First-principles data

In2Al2BAs5 [Cm, monoclinic] by LDA -> cell volume per atom 22.1 Å³/atom
NiRu [R-3m] by MACE-MPA-0 (machine-learned potential) -> cell volume per atom 12.6 Å³/atom
TaNbRu2 [P4/mmm] by PBE -> cell volume per atom 16.1 Å³/atom
GeSi2C2Sn [Cm, monoclinic] by PET-OMAD-S (machine-learned potential) -> cell volume per atom 15.0 Å³/atom
AuCu3-type YSn3 by r²SCAN -> cell volume per atom 25.9 Å³/atom
GeCr2SiTe6 [R3] by PBE+D3(BJ) -> cell volume per atom 26.4 Å³/atom
CuAu-ordered InGaSb2 [P-4m2] by PET-OMat-S+D3(BJ) (machine-learned potential) -> cell volume per atom 31.8 Å³/atom
In2GaAlAs4 [Pmm2, orthorhombic] by PBE+D3 -> cell volume per atom 25.9 Å³/atom
paraelectric LiNbO3 [R-3c] by SevenNet-0 (machine-learned potential) -> cell volume per atom 11.2 Å³/atom [observed: volume = 10.29 Å³/atom (diffraction)]
Al2SiO5 [Cmcm] by PET-MAD-S 1.6+D3(BJ) (machine-learned potential) -> cell volume per atom 9.1 Å³/atom [observed: Al2SiO5 (P-1): volume = 9.13 Å³/atom (diffraction)]
Cd4S3O [P-43m, cubic] by PBE+D3(BJ) -> cell volume per atom 22.8 Å³/atom
Sr2Pd2In [C2/c, monoclinic] by r²SCAN -> cell volume per atom 25.8 Å³/atom [observed: volume = 25.54 Å³/atom (diffraction)]
MgS [P63mc, hexagonal] by PET-OMat-S (machine-learned potential) -> cell volume per atom 23.1 Å³/atom [observed: MgS (Fm-3m): volume = 17.61 Å³/atom (diffraction)]
SnSi3 [Fmm2] by PBE -> cell volume per atom 25.2 Å³/atom
Na3Sc3Ag6AsP5 [P3, trigonal] by PBE -> cell volume per atom 18.7 Å³/atom
CaMgF4 [I41md] by LDA -> cell volume per atom 12.9 Å³/atom
Al3Ga3AsP5 [Cm, monoclinic] by WC -> cell volume per atom 21.0 Å³/atom
GaAl [R-3m] by PET-MAD-S 1.6 (machine-learned potential) -> cell volume per atom 16.4 Å³/atom
Ta3ZrNb2N3 [Cm, monoclinic] by MACE-MPA-0 (machine-learned potential) -> cell volume per atom 14.0 Å³/atom
LuAlO3 [R3c, rhombohedral] by PBEsol -> cell volume per atom 9.9 Å³/atom
GaAlAs2 [Pmc21] by PET-OMAD-S (machine-learned potential) -> cell volume per atom 22.8 Å³/atom
bcc Fe [Im-3m] by PBEsol -> cell volume per atom 10.8 Å³/atom [observed: volume = 11.78 Å³/atom (298 K, diffraction)]
InS [R3m] by PBE+D3(BJ) -> cell volume per atom 26.2 Å³/atom [observed: InS (Pnnm): volume = 23.29 Å³/atom (diffraction)]
SiSe2 [C2/c, monoclinic] by PET-OMat-S+D3(BJ) (machine-learned potential) -> cell volume per atom 27.1 Å³/atom [observed: SiSe2 (Ibam): volume = 28.28 Å³/atom (diffraction)]
Ge2SnN4 [R3m, rhombohedral] by rVV10 -> cell volume per atom 11.8 Å³/atom
NiAs-type TiS by PBE -> cell volume per atom 14.9 Å³/atom [observed: volume = 15.18 Å³/atom (diffraction)]
Al2AsSb [Pmn21, orthorhombic] by PW91 -> cell volume per atom 26.6 Å³/atom
HfZrV4H8 [I-4, tetragonal] by PBE -> cell volume per atom 8.3 Å³/atom
Cu3Au-type VIr3 by PBEsol -> cell volume per atom 13.7 Å³/atom [observed: volume = 13.83 Å³/atom (diffraction)]
ScGaN2 [P3m1, trigonal] by r²SCAN -> cell volume per atom 13.0 Å³/atom
Mg5Ge [R32, rhombohedral] by SevenNet-l3i5 (machine-learned potential) -> cell volume per atom 21.6 Å³/atom
HfZrTi2O8 [Pm, monoclinic] by PET-MAD-S 1.6+D3(BJ) (machine-learned potential) -> cell volume per atom 11.5 Å³/atom